Within PET-OMat-S (machine-learned potential), CGeSi2 [No. 156] is found to have an atomic volume of 15.4 Å³/atom. CFeMn2Sn [No. 123] was studied in SevenNet-0 (machine-learned potential), where its atomic volume equals 11.9 Å³/atom. Experimentally, AgCrO2 (R-3m) has a volume of 11.90 Å³/atom (diffraction). Within SevenNet-0 (machine-learned potential), AgCrO2 [No. 12] is found to have an atomic volume of 12.7 Å³/atom. Cd3Mn [No. 123] was studied in PET-OMat-S (machine-learned potential) (remark: doubtful: it relaxed to a cell whose proportions differ from the given one's by over 8%), where its atomic volume equals 18.2 Å³/atom. Co2NbSb2Sc [No. 160] was studied in PET-OMat-S (machine-learned potential), where its atomic volume equals 18.2 Å³/atom. AlClCuN [No. 160] was studied in PBE+D3(BJ), where its atomic volume equals 15.6 Å³/atom. Within PBEsol, Si5GeN8 [Pm] (+1.2% uniaxial strain along [010]) is found to have an atomic volume of 10.9 Å³/atom. Within r2SCAN, La2O6RuSc [No. 87] is found to have an atomic volume of 12.8 Å³/atom. In experiments on unstrained Se (P3121), the volume is 27.26 Å³/atom (diffraction). Within optB88-vdW, trigonal Se [P3221] (-1% uniaxial strain along [0001]) is found to have an atomic volume of 26.3 Å³/atom. Within PBE, Pb3ZrTi2O9 [Pm] (+0.8% biaxial strain in the (010) plane) is found to have an atomic volume of 14.5 Å³/atom. Within PBEsol, ordered Ge0.625Si0.375 [No. 156] is found to have an atomic volume of 21.8 Å³/atom. O3TiV [No. 161] (+2% biaxial strain in the (10-10) plane) was studied in PBE, where its atomic volume equals 10.5 Å³/atom. Rh2AgCu3 [Pm] was studied in PBEsol, where its atomic volume equals 13.1 Å³/atom. Within LDA, Ba2ZrSnO6 [P4/mmm] (-1.2% biaxial strain in the (001) plane) is found to have an atomic volume of 13.9 Å³/atom. Experiment gives PW (Pnma) a volume of 14.39 Å³/atom (diffraction). Within PBEsol, PW [No. 225] is found to have an atomic volume of 14.9 Å³/atom. Experiment gives CdCr2Se4 (Fd-3m) a volume of 22.12 Å³/atom (diffraction). spinel CdCr2Se4 [Fd-3m] was studied in r2SCAN, where its atomic volume equals 22.6 Å³/atom. In the lab, LiO3Ta (R3c) shows a volume of 10.57 Å³/atom (293 K, diffraction). LiO3Ta [No. 221] was studied in r2SCAN, where its atomic volume equals 12.2 Å³/atom. In the lab, ZnTe (F-43m) shows a volume of 28.22 Å³/atom (diffraction). ZnTe [F-43m] was studied in PET-OMAD-S (machine-learned potential), where its atomic volume equals 28.0 Å³/atom. Within SevenNet-0 (machine-learned potential), AlGaInP3 [No. 156] (started as P3m1 (form 1)) is found to have an atomic volume of 22.6 Å³/atom. Within SevenNet-0 (machine-learned potential), FeNaSn [No. 194] (remark: not the ground state) is found to have an atomic volume of 20.2 Å³/atom. Within r²SCAN+rVV10, La2O6PbZr [No. 148] is found to have an atomic volume of 16.1 Å³/atom. Pt3Pd [Cmmm] was studied in PBEsol, where its atomic volume equals 14.9 Å³/atom. As2CdSn [No. 115] was studied in r2SCAN, where its atomic volume equals 28.4 Å³/atom. Within PBE, PdSi6Sr2Zn [No. 8] (at 5 GPa) is found to have an atomic volume of 18.1 Å³/atom.